## V2WIn (P4/mmm), on the lattice of Ti2WIn
HISS results
DOS within ~0.2 eV of EF: 0.482 states/eV per atom
DOS spin polarization near EF: -6.64 %
max. atomic spin moment ms: 2.408 Bohr magnetons

## Cu3PSe4 (P-43m)
PET-OMAD-S (machine-learned potential) results
atomic volume: 20.0 Å³ per atom
measured: Cu3PSe4 (Pmn21): volume = 20.39 Å³/atom (diffraction)

## NiAuCu2Sn8 (I4/mmm)
DFT-HSE06 results
atomic volume: 22.6 Å³ per atom

## Sb2Se3S (Cm)
HSE06+D3(BJ) results
atomic volume: 25.4 Å³ per atom

## SrCuP (P-6m2)
DFT-HSE06 results
remark: doubtful: it includes the strain energy of another functional's geometry
E_f: -0.89 eV atom⁻¹

## HfZrMoRh (F-43m)
DFT-PBEsol results
E_f: -0.47 eV atom⁻¹

## Al2S3 (Cc)
AM05 results
E_f: -0.96 eV atom⁻¹
measured: Al2S3 (P61): formation enthalpy = -724 kJ/mol (single crystal, 298 K)

## TiIn (Pmma)
DFT-r2SCAN results
calculated energy band gap: 0.00 eV

## Cu2ZnGeSeS2Te (Cm)
PET-MAD-S 1.6 (machine-learned potential) results
E_f: -0.43 eV atom⁻¹

## MgGa2SeSTe2 (P1)
DFT-r2SCAN results
harmonic mean of the directional hole effective masses: 0.371 mₑ

## Fr4K2IBr5 (Cm)
DFT-r2SCAN results
remark: doubtful
harmonic mean of the directional hole effective masses: 2.778 mₑ

## Hf2NiIr (Fm-3m)
DFT-r2SCAN results
D_calc: 15.18 g/cm^3
mean distance to the closest neighbouring atom: 2.785 angstrom
cell length a: 6.431 angstrom
average distance from the Ni site to its 8 nearest neighbors: 2.785 angstrom

## Sr4Br3ClI4 (P1)
r2SCAN+rVV10 results
atomic volume: 40.8 Å³ per atom

## AuSn2 (Pnnm), +1.5% biaxial strain in the (010) plane
DFT-r2SCAN results
maximum first-shell Au–neighbour separation r_max: 2.773 angstrom
out-of-plane strain ε⊥ for the (010) orientation: -1.514 %

## V3CuN (Pm-3m)
DFT-HSE06 results
DOS within ~0.2 eV of EF: 0.594 states/eV per atom
VRH shear modulus G: 50.24 GPa
Hill Young's modulus EH: 141.0 GPa
elastic stiffness constant C11: 299.3 GPa
elastic stiffness constant C12: 214.7 GPa
elastic stiffness constant C44: 56.37 GPa

## Si11C (P3m1)
MACE-MPA-0 (machine-learned potential) results
atomic volume: 18.9 Å³ per atom

## TaTiN2 (Pmc21)
PET-OMAD-S (machine-learned potential) results
frequency of the lowest Γ-point optical mode (negative values denote imaginary frequencies): 66.86 cm⁻¹

## LuH2S2Cl (P21/m)
MACE-MPA-0 (machine-learned potential) results
remark: doubtful: it relaxed to a cell whose proportions differ from the given one's by over 8%
atomic volume: 17.7 Å³ per atom

## BAlNP (Pmc21)
DFT-r2SCAN results
E_f: -0.42 eV atom⁻¹

## TaPd2 (Immm), -0.75% biaxial strain in the (100) plane
DFT-r2SCAN results
remark: without LO-TO splitting
maximum zone-center phonon frequency (no LO-TO splitting): 211 cm⁻¹

## RbHgInBr6 (P312)
DFT-r2SCAN results
conduction-band effective mass: 0.51 mₑ

## Sc2S2Se (Immm)
DFT (LDA) results
remark: without LO-TO splitting
maximum zone-center phonon frequency (no LO-TO splitting): 339 cm⁻¹

## ZnN6 (P21/c), +1% biaxial strain in the (001) plane
r2SCAN+D3(BJ)-ATM results
E(ε) − E(0): 0.356 meV/atom
half-trace of the in-plane stress tensor (compression negative): 0.429 GPa

## RbGaGeBr2Cl4 (C2)
PBEsol+D3(BJ) results
conduction-band effective mass: 2.61 mₑ

## MgAl2GeN4 (I-42m), +3% biaxial strain in the (100) plane
MN15 results
calculated energy band gap: 5.84 eV

## CaMg3O4 (Cmmm)
vdW-DF-cx results
calculated energy band gap: 3.99 eV

## Au2Ge2BiSb (Pm), -1% uniaxial strain along [001]
DFT-r2SCAN results
cell length a: 5.034 angstrom
D_calc: 10.62 g/cm^3
mean distance to the closest neighbouring atom: 2.693 angstrom
d_min(Ge–first shell): 2.600 angstrom
maximum first-shell Ge–neighbour separation r_max: 2.659 angstrom

## CsCdAs (P4/nmm)
PET-MAD-S 1.6 (machine-learned potential) results
atomic volume: 31.9 Å³ per atom

## chalcopyrite CuGaTe2, +3% uniaxial strain along [100], other dimensions held
DFT-HSE06 results
calculated minimum vertical band gap: 1.181 eV
E(ε) − E(0): 5.596 meV/atom
σ_uniaxial (tensile > 0): 2.128 GPa
measured: CuGaTe2 (I-42d): band gap = 1.24 eV (300 K, p-type)

## BaPbTi2O6 (Pmm2)
N12 results
calculated energy band gap: 2.03 eV

## zinc blende AlAs (F-43m), +2.4% shear strain between [001] and [110]
DFT-HSE06 results
calculated minimum vertical band gap: 2.765 eV
measured: unstrained AlAs (F-43m): smallest direct gap = 3.13 eV (Gamma-Gamma)

## B1 SrO, +3.6% shear strain between [001] and [110]
DFT-r2SCAN results
remark: without LO-TO splitting
maximum zone-center phonon frequency (no LO-TO splitting): 218 cm⁻¹
measured: unstrained SrO (Fm-3m): highest zone-centre phonon = 224 cm⁻¹